Computed values

| Crystal | Symmetry | Method | Volume per atom [Å³/atom] | experiment |
|---|---|---|---|---|
| L12 CrPt3 | Pm-3m | DFT (LDA) | 14.1 | volume = 14.52 Å³/atom (diffraction) |